When phosphorus replacing selenium (P_{Se}) (site 1 of 5) in ordered PtS0.25Se1.25Te0.5 (space group P3m1, No. 156) (1 in 15) is calculated with rVV10, the substitution energy is 0.25 eV. We ran HSE06 on aluminum replacing gallium (Al_{Ga}) (5-fold site) in intermetallic CaPt4Ga6 (space group P-6m2, No. 187) (1 in 18) and found that its density of states N(E) averaged over approximately EF ± 0.4 eV is 0.308 states/eV per atom. When Ga2SeTe2 (space group Cc, No. 9) is calculated with r²SCAN, the computed energy gap is 1.59 eV. Measurements on Ga2SeTe2 (defect zincblende with ordered vacancy planes, F-43m) find a band gap of 1.22 eV (optical transmission and reflectance). We ran HSE06 on germanium replacing phosphorus (Ge_{P}) in CaO8P2Sr2 (space group R-3m, No. 166) (1 in 8) (remark: doubtful: it includes the strain energy of another functional's geometry) and found that its substitution energy is 6.69 eV. When an ordered Sr0.5Ca0.5AuSn(11-20) slab (space group P-3m1, No. 164) (7.2 Å film) is calculated with HSE12s, the density of states N(E) averaged over approximately EF ± 0.2 eV is 0.406 states/eV per atom. We ran r²SCAN on intermetallic Au4Cu3In (space group C2/m, No. 12) and found that its unit-cell parameter a is 5.950 Å, its lattice parameter b is 5.950 Å and its lattice constant c is 7.703 Å. When an intermetallic Hf3ZrIn3(0001) slab (space group P63/m, No. 176) (7.5 Å film) is calculated with PBEsol, the E_surf is 1.42 J m⁻². When silver replacing yttrium (Ag_{Y}) in ThSi2-type yttrium disilicide (10% Ag) is calculated with r²SCAN, the unit-cell parameter a is 3.961 Å, the lattice constant c is 14.65 Å, the average distance from the dopant site to its 12 nearest neighbors is 3.055 Å and the ΔV/V (per-atom volumes) is -0.129 %. We ran PBEsol on a (100)-oriented slab of CaRuP (calcium ruthenium phosphide) (about 12 Å thick (on the ordered crystal's own axes), with La for the outermost Ca) and found that its density of states N(E) averaged over approximately EF ± 0.2 eV is 0.553 states/eV per atom. When ordered Cd0.125Hg0.125Zn0.75Te0.375Se0.625 (space group Cm, No. 8) is calculated with PBEsol, the CdHgZn6Te8–CdHgZn6Se8 mixing energy (Cm endmembers as reference) is 22.42 meV atom⁻¹. When Zr3ZnO (zirconium zinc oxide) (space group Cmcm, No. 63) is calculated with PBEsol, the mean atomic volume is 16.5 A^3/atom. When a neutral S vacancy in W2SSe3 (space group Pmm2) (24-atom cell, from the pure elements) is calculated with HSE06+D3(BJ) (remark: doubtful: it includes the strain energy of another functional's geometry), the defect formation energy is 4.26 eV. We ran PET-OMAD-S (machine-learned potential) on the (10-10) face of Cu5Si (pentacopper silicide) (space group P-62m, No. 189) (7.6 Å film) and found that its E_surf is 1.73 J m⁻². We ran HSE06 on sulfur replacing oxygen (S_{O}) in Ni2InO4 (nickel indium oxide) (space group I41/amd, No. 141) (1 in 16) and found that its spin polarisation near the Fermi level is 100 %, its total magnetic moment per cell is 12 μ_B and its highest spin moment of any atom is 1.713 μ_B. When an intermetallic Zr2Al3(110) slab (space group P4/m, No. 83) (4.7 Å film) is calculated with HSE12s, the density of states N(E) averaged over approximately EF ± 0.2 eV is 0.866 states/eV per atom. When ordered Hf0.5ZrTi0.5S3O (space group C2, No. 5) is calculated with rMS-RPBEl, the formation enthalpy is -1.61 eV/atom. We ran r²SCAN on Mn substituting for Mo (next to 8 Ge and 2 Si) in MoGeSi (space group P4/mmm) (1 in 8) and found that its unit-cell parameter a is 3.251 Å, its lattice constant c is 7.989 Å, its average distance from the dopant site to its 10 nearest neighbors is 2.647 Å and its ΔV/V (per-atom volumes) is -0.935 %. When a CCrMoN(11-20) slab (space group P3m1, No. 156) (7.0 Å film) is calculated with r²SCAN, the mean nearest-neighbor separation is 1.963 Å, the slab thickness between the outermost nuclei is 5.652 Å and the shortest interatomic distance is 1.824 Å. We ran HSE12 on the (100) surface of tetragonal BaO2 (space group I4/mmm) (15.1 Å film) and found that its ionisation energy is 4.66 eV. When the (101) surface of TaCu (space group P4/nmm) (10.4 Å film) is calculated with HSE06, the E_vac − EF is 4.49 eV. We ran PBEsol on intermetallic TaMn (space group Pm-3m, No. 221) and found that its density of states N(E) averaged over approximately EF ± 0.2 eV is 0.270 states/eV per atom and its mean Fermi velocity ⟨vF⟩ is 6.491 10⁵ m/s. We ran r²SCAN on copper replacing nickel (Cu_{Ni}) in NiF2 (nickel difluoride) (space group Cmmm, No. 65) (1 in 8) and found that its substitution energy is 1.44 eV. We ran HSE06 on Ba2CN2Br2 (space group C2/m) and found that its mean atomic volume is 27.0 A^3/atom. When a neutral potassium monovacancy (V_{K}) (site 1 of 2) in KTcCl3 (potassium technetium chloride) (space group Cc, No. 9) (40-atom cell) is calculated with PBEsol+DMFT, the largest persistent d-electron local moment in the paramagnet is 0.042 μ_B and the largest unscreened (instantaneous) d-shell local moment is 1.528 μ_B. When the (11-20) surface of AuGaS2 (space group R-3m) (7.2 Å film) is calculated with PBEsol, the ionisation energy is 6.07 eV. We ran r²SCAN on manganese replacing titanium (Mn_{Ti}) (8-fold site) in intermetallic Ti4WRu3 (space group P4/mmm, No. 123) (1 in 16) and found that its unit-cell parameter a is 3.072 Å, its lattice constant c is 12.49 Å, its average distance from the dopant site to its 8 nearest neighbors is 2.676 Å and its ΔV/V (per-atom volumes) is -0.310 %. When a neutral manganese monovacancy (V_{Mn}) in intermetallic MnFe2Al (space group F-43m, No. 216) (32-atom cell) is calculated with r²SCAN, the average nearest-neighbor outward relaxation at the defect site is -0.183 Å and the largest atomic shift in the host crystal is 0.360 Å. When a Bi2Se2Te(100) slab (space group Immm, No. 71) (12.7 Å film) is calculated with PBEsol, the ionisation energy is 5.22 eV. When ordered PdGe0.5Si0.5 (space group P4mm, No. 99) is calculated with HSE06, the computed energy gap is 0.00 eV. When intermetallic MgZr6Sn (space group P-6m2, No. 187) is calculated with N12, the density of states N(E) averaged over approximately EF ± 0.4 eV is 0.967 states/eV per atom. When Ca2PtO4 (calcium platinum oxide) (space group Pbam, No. 55) is calculated with r²SCAN (remark: doubtful), the hole conductivity effective mass (directional harmonic mean) is 2.080 m_e. We ran HSE06 on AuInO2 (gold indium oxide) (space group R-3m, No. 166) and found that its hole conductivity effective mass (directional harmonic mean) is 0.491 m_e.